Computed values

## scandium vanadate (P2/c)
r2SCAN+U results
theoretical direct band gap: 2.45 eV
measured: ScVO4 (I41/amd): optical gap = 3.49 eV (77 K, lowest band of the luminescence excitation spectrum)

## CdSnTe2 (R3m)
HSE06+D3 results
theoretical VBM–CBM gap: 1.06 eV

## Sr3Ca2As3 (P63/mcm), (0001) slab
r2SCAN results
surface energy per unit area: 0.59 J m⁻²

## KBa7Bi3Se3 (R3)
r2SCAN results
mean atomic volume: 39.2 Å³ per atom

## Ca2WH6 (R-3m)
r2SCAN results
largest atomic magnetic moment: 0.56 μ_B
magnetisation μ0M: 0.23 T

## copper metasilicate (P63/m), (11-20) slab
r2SCAN+U+rVV10 results
surface energy per unit area: 0.21 J m⁻²

## In4GeTe4 (I-4)
r2SCAN+rVV10 results
elongation of the Wulff polyhedron: 1.22
Wulff shape flatness: 1
relative area of the most exposed facet family in the Wulff construction: 37 %
area-weighted mean surface energy from the Wulff construction: 0.50 J m⁻²
formation energy of a 5 nm nanoparticle: -0.231 eV per atom
sphericity of the Wulff shape: 0.93

## Zr5Ge3 (P63/mcm), interstitial He
r2SCAN results
binding energy of an extra helium atom to the host lattice: -2.01 eV
partial atomic volume of a single added He atom: 4.4 Å³
change in total magnetization of the cell upon insertion of one He atom: 0.00 μ_B

## KNa2CuGe3Si (Pmn21)
r2SCAN results
theoretical density: 3.38 g/cm3
decomposition energy (negative if stable): 25 meV/atom
cohesive energy Ec: 3.07 eV per atom

## orthorhombic calcium zirconate
r2SCAN results
ΔEf: -3.60 eV per atom
measured: formation enthalpy = -1767 kJ/mol, or -3.662 eV/atom (298 K, Kubaschewski's thermochemical tables)

## Ag2Ta4O11 (R-3c)
r2SCANh results
mean atomic volume: 12.0 Å³ per atom

## Sr6PbGeO2 (R32)
r2SCAN results
net magnetization: 0.00 μ_B/atom

## rocksalt strontium oxide (Fm-3m)
HSE06 results
theoretical direct band gap: 4.88 eV
measured: smallest direct gap = 5.79 eV (NaCl structure, 2 K, at X)

## Zn2SnSiAs4 (I-42m)
r2SCAN+rVV10 results
mean atomic volume: 23.0 Å³ per atom

## AgAuSe (P21/m), (12-1) surface
r2SCAN results
surface energy per unit area: 0.27 J m⁻²

## Ba2MgO2F2 (I4/mmm)
r2SCAN results
modulus of rigidity (G): 37 GPa
elastic modulus: 96 GPa

## CdAl2SnAs4 (I-4)
r2SCAN+rVV10 results
net magnetization: 0.00 μ_B/atom

## Lu2CrO6 (Pc)
r2SCAN results
bulk modulus B: 114 GPa

## CaBiMn2GaO8 (P21/m)
r2SCAN+rVV10 results
theoretical density: 5.96 g/cm3
decomposition energy (negative if stable): 35 meV/atom
cohesive energy Ec: 5.06 eV per atom

## Tb3Au3GeSb3 (R3c), (11-20) surface
r2SCAN results
remark: perhaps lowered by a distortion
surface energy per unit area: 0.89 J m⁻²

## Sc2Fe3Al (R-3m)
r2SCAN results
net magnetization: 0.00 μ_B/atom

## double perovskite SFMO (I4/m)
r2SCAN results
theoretical density: 5.73 g/cm3
decomposition energy (negative if stable): -8 meV/atom
cohesive energy Ec: 5.69 eV per atom
total density of states (TDOS) at EF: 0.17 per eV per atom
measured: density = 5714 kg/m³ (tetragonal double perovskite)

## Mg2Au3NbO6 (C2/m)
HSE06 results
net magnetization: 0.00 μ_B/atom

## Nb3S4 (P-1)
r2SCAN+rVV10 results
theoretical density: 5.43 g/cm3
decomposition energy (negative if stable): 36 meV/atom
cohesive energy Ec: 5.94 eV per atom
total density of states (TDOS) at EF: 0.26 per eV per atom